Computed values

Cd7S4TeSe2 [Cm] by HSE06 => calculated band gap 1.25 eV
tetragonal yttrium niobate, -0.75% uniaxial strain along [001] by r2SCAN+D3(BJ) (remark: without LO-TO splitting) => top zone-centre optical mode 803 cm⁻¹ [expt.: unstrained YNbO4 (M fergusonite (monoclinic), C2/c): highest zone-centre phonon = 832 cm⁻¹ (Raman-active modes only, Raman spectroscopy)]
Ga4Te5S [Cm, #8] by PBEsol => formation energy from the elements -0.32 eV per atom
Cs2KZrOH5 [I4mm], +0.5% uniaxial strain along [100] by r2SCAN => calculated E_g (direct) 2.879 eV
ScTaP2 [R-3m, #166] by PET-OMAD-S (machine-learned potential) => mean atomic volume 16.7 Å3/atom
AlB2-type chromium diboride [P6/mmm, #191], +1.5% shear strain between [1-100] and [11-20] by HISS => mean density of states in a window of roughly ±0.2 eV centred on E_F 0.161 states/eV per atom, electron spin polarization in an energy window around E_F 3.11 %, highest spin magnetic moment among all atomic sites 2.557 μB, strain energy 1.649 meV/atom, shearing stress 4.430 GPa [expt.: unstrained CrB2 (hexagonal C32 (AlB2-type), P6/mmm): ordered moment = 0.5 μB (single crystal, for Cr, neutron scattering)]
SrAuZn2Ga [Imm2, #44] by r2SCAN+SOC => formation energy from the elements -0.47 eV per atom
CuSiSO2 [Pmc2_1, #26] by rVV10 (remark: doubtful: the cell and its end members may not have kept one structure) => CuSiO3–CuSiS3 mixing energy (Pmma endmembers as reference) 30.62 meV/atom